r2SCAN+rVV10 run on AlH₃TeO₆ (P1, No. 1) finished: computed least direct gap = 4.01 eV
DFT (r2SCAN) run on Cs₂CdPdCl₆ (cesium cadmium palladium chloride) (Fm3̄m, No. 225) finished: computed least direct gap = 0.53 eV
Boltzmann equation in PET-MAD, on a structure that the potential relaxed and DFT didn't run on Cs₂BeSiO₄ (Cmc2₁, No. 36), temperature: 300 finished: mean lattice thermal conductivity at 300 K by the Boltzmann equation in a learned potential = 2.94 W/(m K), lattice thermal conductivity in its best direction at 300 K by the Boltzmann equation in a learned potential = 5.18 W/(m K), lattice thermal conductivity in its worst direction at 300 K by the Boltzmann equation in a learned potential = 0.65 W/(m K), ratio of the best direction's lattice thermal conductivity to the worst's at 300 K by the Boltzmann equation in a learned potential = 7.99, mean lattice thermal conductivity with one isotope of each element at 300 K by the Boltzmann equation in a learned potential = 2.95 W/(m K), mean width of the phonons, as a share of their frequency, at 300 K by the Boltzmann equation in a learned potential = 2.5 %
hybrid DFT (HSE06) run on LiMg₂AuF₈ (lithium magnesium gold fluoride) (P1, No. 1) finished: computed least direct gap = 3.43 eV
PBE0 run on Ca₄Zr₃Nb₂F₃₀ (calcium zirconium niobium fluoride) (C2/m, No. 12) finished: computed band gap = 7.43 eV
DFT (r2SCAN) run on Mn₂V₃O₈ (manganese vanadium oxide) (R3̄m, No. 166) (remark: the magnetic order is undecided) finished: largest atomic moment = 3.80 μB, magnetisation = 0.00 T, lead of parallel spins over the best other order = -11 meV per magnetic atom
DFT (r2SCAN) run on Y3Au2Ga9 (Immm) finished: magnetic moment = 0.00 μB/atom
r2SCAN+U run on CrSb₃O₆ (R3c, No. 161) finished: formation energy = -1.54 eV/atom
r2SCAN+U run on Fe₃TiO₆ (iron titanium oxide) (P1, No. 1) finished: largest atomic moment = 3.91 μB, magnetisation = 0.45 T, lead of parallel spins over the best other order = -126 meV per magnetic atom
r2SCAN+rVV10 run on Tl₂AgAsS₄ (C2/c, No. 15) finished: density = 5.78 g/cm³, energy above competing phases = 36 meV/atom, cohesive energy = 3.17 eV/atom
r2SCAN+rVV10 run on Li₃Y₂As₂P (P3̄m1, No. 164) finished: volume = 18.9 Å³/atom
DFT (r2SCAN) run on K₂NaRhH₆ (potassium sodium rhodium hydride) (Fm3̄m, No. 225) finished: density = 2.70 g/cm³, energy above competing phases = -1 meV/atom, cohesive energy = 2.64 eV/atom
DFT (r2SCAN) run on Fe2CuSi (F-43m) finished: volume = 11.5 Å³/atom
DFT-PBE run on Nb₂W₃Si₃ (niobium tungsten silicide) (I4/m, No. 87) finished: magnetic moment = 0.00 μB/atom
DFT (r2SCAN) run on intermetallic Ni₉Sn (Cmmm, No. 65) finished: density = 9.47 g/cm³, energy above competing phases = 27 meV/atom, cohesive energy = 4.54 eV/atom, states at Fermi level = 0.97 per eV per atom
DFT (r2SCAN) run on RbRuO₃ (rubidium ruthenium oxide) (Fd3̄m, No. 227) finished: largest atomic moment = 1.35 μB, magnetisation = 0.00 T, lead of parallel spins over the best other order = -114 meV per magnetic atom
DFT (r2SCAN) run on LiBaInSb₂ (lithium barium indium antimonide) (P3m1, No. 156), without spin polarization finished: volume = 32.5 Å³/atom
DFT-PBE run on LiFeF₄ (lithium iron fluoride) (C2, No. 5) finished: formation energy = -2.42 eV/atom
HSE06+D3 run on CaBiO₂Cl (I4mm, No. 107) finished: computed least direct gap = 3.72 eV, computed band gap with spin-orbit coupling = 3.22 eV, density = 5.97 g/cm³, energy above competing phases = 18 meV/atom
r2SCAN+rVV10 run on Mn₂CrHf₂N₅ (manganese chromium hafnium nitride) (R3m, No. 160) finished: density = 8.53 g/cm³, energy above competing phases = 41 meV/atom, cohesive energy = 6.07 eV/atom
DFT-PBE run on intermetallic HoIn₃ (Pm3̄m, No. 221) finished: formation energy = -0.40 eV/atom
DFT (r2SCAN) run on intermetallic WRu₃Ga₂ (C2/m, No. 12), without spin polarization finished: formation energy = -0.31 eV/atom
DFT (r2SCAN) run on NaLa₃Fe₄O₁₂ (sodium lanthanum iron oxide) (I4/mmm, No. 139) finished: volume = 11.5 Å³/atom
r2SCAN+U run on Nd₃FeO₆ (neodymium iron oxide) (Cmc2₁, No. 36) (remark: 4f moments left out) finished: largest atomic moment = 3.74 μB, magnetisation = 0.39 T, lead of parallel spins over the best other order = 1 meV per magnetic atom
r2SCAN+U run on NiCoCl₄ (nickel cobalt chloride) (Imma, No. 74) finished: magnetic moment = 0.83 μB/atom
RPBE against the same mixture run on intermetallic WNiIr (P2₁/m, No. 11), compare: mixture finished: energy in RPBE above the mixture of its competing phases = 22 meV per atom
r2SCAN+U run on ZnFeO₂ (zinc iron oxide) (P4̄m2, No. 115) finished: formation energy = -1.53 eV/atom
DFT (r2SCAN) run on LaYNiMnO₆ (P1̄, No. 2) finished: formation energy = -2.83 eV/atom
r2SCAN+rVV10 run on Cs₂ZnMn₂Se₄ (cesium zinc manganese selenide) (P4₂/nnm, No. 134) finished: formation energy = -1.16 eV/atom
DFT (r2SCAN) run on intermetallic La₂GdNi₆ (I4₁/amd, No. 141) finished: shear modulus = 35.1 GPa, Young's modulus = 96 GPa
hybrid DFT (HSE06) run on Hg₃Te₂Br₂ (I2₁3, No. 199) finished: computed band gap = 2.55 eV [experimental value: band gap 2.5 eV]
r2SCAN+U run on Ni₃Fe₃O₈ (nickel iron oxide) (Imm2, No. 44) finished: magnetic moment = 0.43 μB/atom